DFT results

Measurements on SnO2 (P42/mnm) find a bulk modulus of 205 GPa. According to DFT-r2SCAN, cassiterite (stannic oxide) has a bulk modulus of 215 GPa. As measured, Si3N4 (P63/m) has a bulk modulus of 234 GPa (β). According to MACE-MPA-0 (machine-learned potential), β-Si3N4 (P63/m) (started as P63/m) has a bulk modulus of 239 GPa. At the MACE-MPA-0 (machine-learned potential) level, ordered HgS0.5Se0.5 (R-3m, rhombohedral) shows a bulk modulus of 60 GPa. As measured, SiC (F-43m) has a bulk modulus of 224 GPa (β (cubic)). At the DFT-PBE level, 3C-carborundum shows a bulk modulus of 212 GPa. At the PET-MAD-S 1.6 (machine-learned potential) level, ordered Ta0.75Nb0.25C (Cmmm, orthorhombic) shows a bulk modulus of 248 GPa. According to PET-OMat-S (machine-learned potential), NbSiC2 (P3m1) has a bulk modulus of 186 GPa. According to PET-OMat-S (machine-learned potential), Ti3Mn3InP (Amm2) has a bulk modulus of 132 GPa. At the MACE-MPA-0 (machine-learned potential) level, MgO6Sn2Zn (R3, rhombohedral) shows a bulk modulus of 147 GPa. At the DFT-PBE level, ordered Ba0.25Sr0.75 (Fm-3m, cubic) shows a bulk modulus of 17 GPa. According to SevenNet-l3i5 (machine-learned potential), K2O6SbTa (Fm-3m, cubic) has a bulk modulus of 177 GPa. According to DFT (LDA), TiInN2 (P4/mmm) (on the lattice of HfTiN2) has a bulk modulus of 305 GPa. According to PBE+D3(BJ), MoSeTe (P-6m2, hexagonal) has a bulk modulus of 51 GPa. At the MACE-MPA-0 (machine-learned potential) level, Heusler AlMn2V (Fm-3m, cubic) shows a bulk modulus of 178 GPa. According to MACE-MPA-0 (machine-learned potential), ScCoPd (Imma) has a bulk modulus of 115 GPa. At the PET-OMAD-S (machine-learned potential) level, Cd3S3Se2Zn2 (Cm, monoclinic) shows a bulk modulus of 61 GPa. In the lab, AgBr (Fm-3m) shows a bulk modulus of 37.77 GPa (isothermal). At the GFN1-xTB (tight binding) level, B3 silver(I) bromide shows a bulk modulus of 38 GPa. According to PET-OMat-S (machine-learned potential), Au3Pd2Pt2Rh (P2/m, monoclinic) has a bulk modulus of 176 GPa. According to DFT-PBEsol, BaO6SrZr2 (Fm-3m, cubic) has a bulk modulus of 164 GPa. According to Stillinger-Weber (force field), HgSeTeZn (P3m1, trigonal) has a bulk modulus of 55 GPa. According to MACE-MPA-0 (machine-learned potential), TiAlO3 (R3c) has a bulk modulus of 197 GPa. According to MACE-MPA-0 (machine-learned potential), CuIr (P-3m1) has a bulk modulus of 231 GPa. At the DFT-PBE level, C2SiTa (P-4m2, tetragonal) shows a bulk modulus of 193 GPa. According to PET-OMAD-S (machine-learned potential), Ga5N6Y (P2/m, monoclinic) has a bulk modulus of 191 GPa. Experiment gives Nb (Im-3m) a bulk modulus of 170.2 GPa (300 K). At the revPBE level, body-centered cubic niobium metal shows a bulk modulus of 167 GPa.